DFT results

According to rVV10, vulcanite CuTe [Pmmn] (+1.5% biaxial strain in the (001) plane) has an average volume per atom of 24.0 Å³/atom. In experiments on unstrained CuTe (Pmmn), the volume is 22.45 Å³/atom (diffraction).
According to PBEsol, ordered Rb₀.₂₅K₀.₇₅IBr₀.₅Cl₀.₅ [P1, triclinic] has an average distance between K and its 5 nearest neighbours of 3.235 Å.
At the LDA level, WRhCu₂ [P4/mmm, tetragonal] shows an electronic density of states near the Fermi level (within about 0.2 eV) of 1.125 states/eV per atom and a mean Fermi speed of 3.024 10⁵ m/s.
According to r2SCAN, Ba2CuAu [P63/mmc] (+1.5% uniaxial strain along [1-100], other dimensions held) has a lowest optical phonon frequency at Γ (imaginary shown as negative) of 10.30 cm^-1.
At the BEEF-vdW level, Ti₅MoN₆ [P-62m, hexagonal] shows a ΔEf of -1.23 eV/atom.
At the WC level, ordered KBaAs₀.₅P₀.₅ [P-4m2, tetragonal] (remark: doubtful) shows a hole effective mass (harmonic mean over directions) of 1.226 m₀.
At the HSE06 level, BaZn₃Si [R3m, rhombohedral] (fixed BaAu₃Si cell) shows a calculated bandgap of 0.00 eV.
According to HSE12, GeTiO₄ [Cc, monoclinic] (remark: without LO-TO splitting) has a highest-frequency Γ mode without LO–TO splitting of 1065 cm^-1.
At the RPA@r2SCAN level, ordered Ta₀.₅Nb₁.₅CN [P-6m2, hexagonal] shows a ΔEf of -0.90 eV/atom.
At the WC level, GeSi3C4 [P-4m2] (+1.5% uniaxial strain along [001]) shows a calculated minimum direct band gap of 1.512 eV.
According to HSE06, CaCuNiP₂ [I-4m2, tetragonal] (remark: without LO-TO splitting) has a highest-frequency Γ mode without LO–TO splitting of 431 cm^-1.
At the r2SCAN+D3(BJ) level, Na₂CaCl₄ [C2/m, monoclinic] shows an average volume per atom of 25.0 Å³/atom.
According to r2SCAN, Fe3Ga [Immm] (+1% uniaxial strain along [010]) has a magnetic moment per atom of 1.92 Bohr magnetons per atom.
According to HSE06, MgLaScCd [F-43m, cubic] (ε_[100] = +1%, uniaxial) has a lowest optical phonon frequency at Γ (imaginary shown as negative) of 96.23 cm^-1.
According to MS0, NbWRu₆Si₄ [I4/mmm, tetragonal] has a ΔEf of -0.48 eV/atom.
At the r2SCAN50 level, Al₄GaN₃O₃ [Pmm2, orthorhombic] shows an average volume per atom of 11.2 Å³/atom.